Calculated properties

Formula, Space group, System, Theory, Remark, Result, expt.
MgHfZr, No. 10, 1/1 superlattice, PBEsol, -, heat of formation 0.0 eV/atom, -
MgCdScN, No. 10, 1/1 superlattice, OFR2, doubtful: it includes the strain energy of another functional's geometry, heat of formation -0.1 eV/atom, -
CsKCAs2, No. 12, 4/4 superlattice, LDA, doubtful, direction-averaged hole mass mh (harmonic mean) 1.108 m_0, -
Si2Ge2N4SO, No. 8, 1/1 superlattice, r²SCAN, -, electron effective mass 0.42 m_0, -
AgNiIn2, No. 187, -, RPA@r²SCAN, -, heat of formation 0.0 eV/atom, -
BaCuSeF, No. 129, -, PBEsol, -, calculated energy gap 1.3 eV, band gap 3.0 eV (optical measurement)
CuBSeS, No. 24, 1/1 superlattice, evGW0@PBEsol, -, photon energy at which the absorption coefficient reaches 10 μm⁻¹ 3.343 eV; reflectance R at λ = 589 nm 25.41 %; refractive index at 589 nm 3.033; imaginary part of the refractive index at 589 nm 0.000; refractive index at 193 nm 2.384; imaginary part of the refractive index at 193 nm 1.134, -
Mg2SnGeO6, C2/m, 1 + 1 superlattice, PBEsol, -, heat of formation -2.1 eV/atom, -
ErPS4, I41/amd, -, TASK, -, net spin moment 0.5 μB/atom, -
CdHgSe2, No. 115, 3/3 superlattice, r²SCAN, -, V/N 29 A^3/atom, -
WPt2Co, No. 63, -, SevenNet-l3i5 (machine-learned potential), -, modulus of rigidity (Hill average) 50.28 GPa; VRH Young's modulus 141.3 GPa; highest Γ-point phonon frequency of the simulation cell 196.4 cm^-1; ν (Hill average) 0.405; polycrystalline P-wave velocity 4.150 km/s; transverse wave speed cT in a polycrystalline solid 1.658 km/s, -
Ba2Au2GaSn, No. 26, 1/1 superlattice, HISS, -, calculated energy gap 0.0 eV, -
SiS2 (silicon disulfide), -, two-dimensional crystal, PBEsol+D3(BJ), -, CBM depth below vacuum 5.0 eV, -
Y4C2SeS, No. 160, 1/1 superlattice, GW (G₀W₀@PBE), -, calculated energy gap 0.7 eV, -
TlInSn2Bi2, Pm, 2 + 2 superlattice, PBEsol, -, electronic density of states near the Fermi level (within about 0.4 eV) 0.520 states/eV per atom, -
Y6PdPtZn4, Pmmm, 1 + 1 superlattice, PET-OMat-S (machine-learned potential), -, bulk modulus 69 GPa, -
InB2, No. 191, -, PBEsol, -, calculated density 6.555 g/cm^3; mean nearest-neighbour distance 2.112 Å; unit cell dimension a 3.128 Å; unit-cell edge length c 4.078 Å; avg. distance from In to its 12 NNs 2.724 Å, -
YLuLa6O2, No. 123, 1/1 superlattice, TASK, -, electronic density of states near the Fermi level (within about 0.4 eV) 0.780 states/eV per atom, -
Co3Cu, Imm2, -, r²SCAN, doubtful: it includes the strain energy of another functional's geometry, heat of formation 0.1 eV/atom, -
K2ScInO4, P-6m2, 2 + 2 superlattice, DD-RSH-CAM, -, calculated energy gap 5.3 eV, -
CdHgTe2, No. 156, 1/1 superlattice, HSE12, -, calculated energy gap 0.8 eV, -
InAg3Sb, Pmmn, -, PET-OMAD-S (machine-learned potential), -, heat of formation 0.0 eV/atom, -
TiCoPdIn, No. 129, -, PET-OMat-S (machine-learned potential), -, bulk modulus 139 GPa, -
LaCN2Cl, No. 11, -, PBEsol, -, V/N 16 A^3/atom, volume 15.92 Å³/atom (diffraction)